DFT results

At the rVV10 level, C₂N₂S₄ (space group No. 14) shows an atomic volume of 21.2 Å3/atom.

According to PET-MAD-S 1.6 (machine-learned potential), SrCuZnAs2 (space group I-4m2) has a heat of formation of -0.66 eV atom⁻¹.

At the rev-vdW-DF2 level, Se₂O (space group No. 5) shows a bulk modulus B_0 of 29 GPa.

According to r2SCAN+SOC, Ag2CdBr2I2 (space group P1) has an orientationally averaged effective hole mass (harmonic average) of 0.665 mₑ.

Experimentally, SrSnO3 (Pnma) at ambient pressure has a volume of 13.13 Å³/atom (diffraction). At the PBEsol level, SrSnO₃ (space group No. 74) (at 10 GPa) shows an atomic volume of 12.6 Å3/atom.

According to r2SCAN, ordered ScTe₀.₅S₀.₅ (space group No. 123) (on the lattice of Sc2TeSe) has a theoretical energy band gap of 0.00 eV.

At the PBEsol level, LaIr₂SnSi (space group No. 107) shows a mean density of states in a window of roughly ±0.2 eV centred on E_F of 0.366 states/eV per atom, an isotropic shear modulus μ (Hill approximation) of 81.49 GPa, a Hill Young's modulus E_H of 204.3 GPa, a C11 of 249.2 GPa, a C12 of 114.1 GPa and a C13 of 88.95 GPa.

According to r2SCAN, EuCa2Sn4 (space group Immm) has a bulk modulus B_0 of 39 GPa.

At the r2SCAN level, Sc₅In₄Sn (space group No. 123) shows a theoretical energy band gap of 0.00 eV.

According to r2SCAN, Au₆In₅Bi (space group No. 155) (+3% uniaxial strain along [1-100]) has a cell length a of 7.675 Å, a c-axis length of 16.70 Å, a ρ of 11.81 g/cc, a mean distance to the closest neighbouring atom of 2.802 Å, a shortest Bi nearest-neighbour distance of 2.971 Å and a longest Bi–X distance (X = first-shell neighbor) of 3.005 Å.

According to GAM, Na₂H₄InO₄F (space group No. 129) (remark: doubtful) has an orientationally averaged effective hole mass (harmonic average) of 4.355 mₑ.

In the lab, CuCNS (Pbca) shows a volume of 16.53 Å³/atom (diffraction). At the r2SCAN level, β-CuCNS (space group R3m) shows an atomic volume of 16.9 Å3/atom.

At the HSE06+D3(BJ) level, ordered SnTaTe₀.₂₅Se₀.₇₅ (space group No. 107) (+1% biaxial strain in the (001) plane) shows a theoretical energy band gap of 0.00 eV.

According to r2SCAN, Mo₂Ni (space group No. 140) (on the lattice of Nb2Ni) has a mean distance to the closest neighbouring atom of 2.515 Å and an average Mo-site bond length (15 nearest neighbors) of 2.990 Å.

At the evGW0@PBEsol level, ordered In₀.₈₇₅Ga₀.₁₂₅Se₀.₅S₀.₅ (space group No. 156) shows a theoretical energy band gap of 1.40 eV.

According to mBEEF, IrAg₇ (space group No. 225) has a heat of formation of 0.21 eV atom⁻¹.